First-principles data

[LDA] Al4P2AsSb [Cm]: volume = 22.5 Å³/atom
[PBE] KBBF (KBe2BO3F2) [R32]: static dielectric constant = 5.7
[PBE] Ge5Si7 [P3m1]: formation energy = 0.02 eV/atom
[PET-OMAD-S (machine-learned potential)] tetragonal LaYAl₂O₆ [I4̄2m, no. 121], +3% biaxial (100) strain at constant perpendicular cell length: energy relative to the unstrained cell = 26.12 meV/atom, mean in-plane stress, positive in tension = 12.53 GPa
[PBEsol] RuNiSi [F-43m]: lowest optical phonon at the zone centre (negative if imaginary) = 223.6 cm⁻¹
[r²SCAN] rhombohedral ScZnAlO₄ [R3m, no. 160], -3.6% biaxial strain parallel to (0001): mean electron effective mass = 0.46 m_e
[SevenNet-0 (machine-learned potential)] tetragonal TaSbO₅ [I4mm, no. 107]: volume = 18.9 Å³/atom
[r²SCAN] 2H-barium manganite [P6₃/mmc, no. 194]: largest spin moment on one atom = 2.776 μB; vs lab value: ordered moment 1.31 μB (for Mn, 1.7 K, neutron powder diffraction)
[LDA] monoclinic ordered Ge₀.₂₅Si₀.₇₅O₂ [C2, no. 5], -1% biaxial strain parallel to (100): volume = 13.4 Å³/atom
[PET-OMAD-S (machine-learned potential)] α-alane (AlH₃), -1.5% biaxial strain parallel to (101̄0): volume = 7.8 Å³/atom; vs lab value: unstrained AlH3 (Pnnm): volume 9.52 Å³/atom (293 K, diffraction)
[PBE] Nb3WO8 [P2/m], at 20 GPa: lattice constant a = 4.700 Å, lattice constant b = 2.767 Å, lattice constant c = 9.941 Å, density = 7.586 g/cm³, mean distance to the nearest neighbour = 1.961 Å, shortest distance from O to its first shell of neighbours = 1.936 Å
[HSE06] trigonal Mn₂CoO₃ [P3̄m1, no. 164]: largest spin moment on one atom = 4.226 μB
[GFN1-xTB (tight binding)] trigonal AgCuCl₂ [P3m1, no. 156], +2.4% biaxial strain parallel to (0001) (remark: without LO-TO splitting): highest zone-center phonon frequency = 253 cm-1
[PBE] trigonal Sn₂GeSe₃ [P3̄m1, no. 164], -2.25% biaxial (0001) strain at constant perpendicular cell length: energy relative to the unstrained cell = 10.41 meV/atom, mean in-plane stress, positive in tension = -2.898 GPa
[r²SCAN] HfNbCr2Mo4 [P4/mmm], +1% uniaxial strain along [001]: energy relative to the unstrained cell = 1.337 meV/atom, uniaxial stress, positive in tension = 2.929 GPa
[PBE] monoclinic Ta₂HfNbV₂C₄ [Pm, no. 6]: density of states within about 0.2 eV of the Fermi level = 0.277 states/eV per atom
[PBE] hexagonal ordered ScIn₀.₅Ga₀.₅O₃ [P6̄m2, no. 187]: volume = 12.3 Å³/atom
[MACE-MPA-0 (machine-learned potential)] trigonal NbAlN₂ [P3̄m1, no. 164], +2.4% biaxial strain parallel to (0001): lowest optical phonon at the zone centre (negative if imaginary) = 134.6 cm⁻¹
[PBEsol] Zn2AgBiO4 [Pmc21], +3% biaxial strain in the (001) plane: longest distance from O to its first shell of neighbours = 2.159 Å, strain normal to the (001) plane = -1.872 %
[PBEsol] orthorhombic K₃TaNb₂O₉ [Cmmm, no. 65], uniaxial [010] strain of -1%: mean electron effective mass = 0.38 m_e
[PBEsol] rhombohedral CuAlAsCl [R3m, no. 160]: formation energy = -0.41 eV/atom
[LDA] monoclinic dicopper tin trisulfide [Cc, no. 9]: lattice constant a = 6.527 Å, lattice constant b = 11.29 Å, lattice constant c = 6.547 Å, density = 4.999 g/cm³, mean distance to the nearest neighbour = 2.269 Å, β of the conventional cell = 109.7 °; vs lab value: a = 6.65, b = 11.53, c = 6.66 Å (powder, on the paper's own axes), density 4.708 g/cm³ (monoclinic, X-ray density)
[PBEsol] cubic Cs₂AgYCl₆ [Fm3̄m, no. 225], -2% biaxial strain parallel to (001): energy relative to the unstrained cell = 4.164 meV/atom, mean in-plane stress, positive in tension = -1.156 GPa
[CHGNet 0.3.0+D3(BJ) (machine-learned potential)] rhombohedral Bi₂Te₂S [R3̄m, no. 166], -0.8% biaxial strain parallel to (0001): volume = 30.3 Å³/atom; vs lab value: unstrained Bi2Te2S (R-3m): volume 32.29 Å³/atom (diffraction)
[PBEsol] Hg2Nb2O7 [Fd-3m], +0.5% biaxial strain in the (001) plane: volume = 13.0 Å³/atom
[r²SCAN] Ge5SiN8 [I-4]: mean electron effective mass = 0.28 m_e
[PBEsol] Ag3SbO3 [R3c]: hole mass (harmonic mean over directions) = 1.151 m_e
[PBEsol] rhombohedral BAlPBi [R3m, no. 160], under an applied pressure of 4 GPa: density of states within about 0.2 eV of the Fermi level = 0.315 states/eV per atom, mean Fermi velocity = 9.360 10⁵ m/s
[PET-OMat-S (machine-learned potential)] zinc-blende ZnSe [F-43m], +1% biaxial strain in the (111) plane: volume = 24.0 Å³/atom; vs lab value: unstrained ZnSe (F-43m): volume 22.55 Å³/atom (diffraction)
[PBEsol] cubic V₄AlTe₈ [F4̄3m, no. 216] (remark: doubtful): density of states within about 0.4 eV of the Fermi level = 0.463 states/eV per atom, spin polarisation near the Fermi level = 55.37 %
[SCAN] tetragonal ordered Sr₀.₅Ba₀.₅HfO₃ [P4/mmm, no. 123]: calculated smallest direct gap = 4.435 eV
[PBEsol] monoclinic HfTi₂IrSi₄ [Pm, no. 6], +2.4% biaxial (001) strain at constant perpendicular cell length: density of states within about 0.2 eV of the Fermi level = 0.520 states/eV per atom